Calculated properties

* Bi₂(SeO₃)₂(SeO₄) in C2/c, monoclinic: DFT (r2SCAN) V/N 15 Å³ per atom [observed: volume 14.59 Å³/atom (173 K, diffraction)]
* orthorhombic ZnGeN2 in Pna21, (110) surface: DFT (r2SCAN) (remark: may be polar) surface formation energy 1.9 J/m²
* wurtz-stannite Cu₂ZnSiS₄: the study of doping limits (r2SCAN, against HSE06's band edges) n-type dopability limit below the conduction-band minimum (CBM) 1.50 eV, p-type doping limit relative to the valence band maximum 0.14 eV
* chalcopyrite LiAlTe₂: G0W0@r2SCAN quasi-particle gap from single-shot GW 3.74 eV
* Mn₂GeO₄ in Pnma, orthorhombic, neutral O vacancy defect (VO): DFT (r2SCAN) change in total cell magnetization due to one vacancy 0.00 μ_B
* Ge₃₂O in C2, monoclinic, NM calculation: DFT (r2SCAN) enthalpy of formation 0.0 eV atom⁻¹
* BaMg₂O₃ in C2/m, monoclinic: DFT (r2SCAN) magnetic moment 0.0 μ_B/atom
* BeTe in F-43m, cubic: HSE06+D3 magnetic moment 0.0 μ_B/atom
* ThCl₂ in P6₃/mmc, hexagonal: r2SCAN+rVV10 bulk modulus K 28 GPa
* BaTe₂O₆(1 1 0) in Cmcm, orthorhombic: HSE06, as a correction to r2SCAN+rVV10 HSE06-calculated ionization energy (IE) 6.57 eV, E_vac − EC (HSE06) 3.15 eV
* Cd₂ZnSe₃ in Imm2, orthorhombic: r2SCANh magnetic moment 0.0 μ_B/atom
* Y4GeTe3 in Cmmm, (201) surface: RPBE energy of nitrogen adsorption with the revised Perdew–Burke–Ernzerhof (RPBE) functional -0.34 eV
* CaCu₄Zn₈ in I4/mmm, tetragonal, H interstitial defect (Hᵢ): DFT (r2SCAN) binding energy Eb of one inserted H atom -0.32 eV, ΔV on adding one H atom 2.4 Å^3, M_tot(host cell + one H atom) − M_tot(host cell) 0.00 μ_B
* Ho2ZnS4 in Pnma: DFT (r2SCAN) (remark: 4f levels left out) calculated band gap Eg 2.7 eV
* LuY₂O₂Se₂Br in I4mm, tetragonal: DFT (r2SCAN) magnetic moment 0.0 μ_B/atom
* HfSe₂S(1 0 1) in P2₁/m, monoclinic: r2SCAN+rVV10 surface formation energy 0.4 J/m²
* Hf₆N₅(1 0 -1) in C2/m, monoclinic: RPBE (remark: on (10−1), next to Hf) Ea(H₂(g) dissociative adsorption, RPBE) 0.42 eV, RPBE transition-state energy for H₂ dissociation 0.42 eV, RPBE energy of H₂ fragments coadsorbed on neighboring sites -0.82 eV
* Rh2PtSn4 in R-3m, (10-14) surface: DFT (r2SCAN) WF 4.4 eV
* RhRuO₄ in Cmmm, orthorhombic: DFT (r2SCAN) enthalpy of formation -1.1 eV atom⁻¹
* CaBe₂N₂ in I4/mcm, tetragonal: derived from a search for surface states (r2SCAN) fraction of the bulk semilocal band gap retained at the surface 38 %
* monoclinic GaAlO₃(1 1 -2) in C2/m, monoclinic: r2SCAN+rVV10 valence band maximum below the vacuum level 7.0 eV
* Tl₂MnCl₄ in I4/mmm, tetragonal: r2SCAN+rVV10 modulus of rigidity 7 GPa, Young modulus 20 GPa
* RbPO₃ in P2₁/c, monoclinic: hybrid DFT (HSE06) calculated band gap Eg 7.1 eV
* tetragonal SrTiO₃, neutral Ti vacancy defect (VTi), μ_Ti at the Ti-rich limit: DFT (r2SCAN) energy of formation 14.2 eV